crystal  symmetry  system  method  remark  highest zone-center phonon [cm⁻¹]  observed
Fe2CoNi  R-3m  -  MEAM (force field)  without LO-TO splitting  296  -
SiGe  Pmma, No. 51  -  rSCAN  without LO-TO splitting  487  Si0.5Ge0.5 (diamond-type random alloy, Fd-3m): highest zone-centre phonon = 490 cm⁻¹ (film, 300 K, Raman scattering)
Ga₂TeSe  P-6m2, No. 187  at 1 GPa  rVV10  without LO-TO splitting  281  -
GeSi₃O₈  Immm, No. 71  +4.5% shear strain between [010] and [100]  rigid-ion Morse (force field)  without LO-TO splitting  1040  -
cerium copper sulfide (Ce₂CuS₄)  I4/mmm, No. 139  -  MACE-MPA-0 (machine-learned potential)  without LO-TO splitting  403  -
VLuN₂F₂  P-4m2, No. 115  -  PET-MAD-S 1.6 (machine-learned potential)  without LO-TO splitting  609  -
B4 magnesium monoxide  -  +2.25% shear strain between [1-100] and [11-20]  GGA-PBEsol  without LO-TO splitting  529  unstrained MgO (rocksalt, Fm-3m): highest zone-centre phonon = 396 cm⁻¹ (single crystal, 300 K, infrared spectroscopic ellipsometry)
NiSi  Pmmn  +3.6% biaxial strain in the (010) plane, other dimensions held  SevenNet-0 (machine-learned potential)  doubtful: it relaxed to a cell whose proportions differ from the given one's by over 8%; without LO-TO splitting  350  NiSi (Pnma): highest zone-centre phonon = 398 cm⁻¹ (film, Raman scattering at room temperature)
Bi2Pd  I4/mmm  -  DFT-LDA  without LO-TO splitting  109  -
cadmium mercury sulfide (CdHg₂S₃)  C222, No. 21  -  Stillinger-Weber (force field)  without LO-TO splitting  362  -
In-Ag-Bi compound In₂Ag₃Bi₂  C2/m, No. 12  -  PET-OMat-S (machine-learned potential)  without LO-TO splitting  140  -
yttrium scandium aluminum nitride (Y₂Sc₄AlN₇)  Imm2, No. 44  -  PET-OMAD-S (machine-learned potential)  without LO-TO splitting  677  -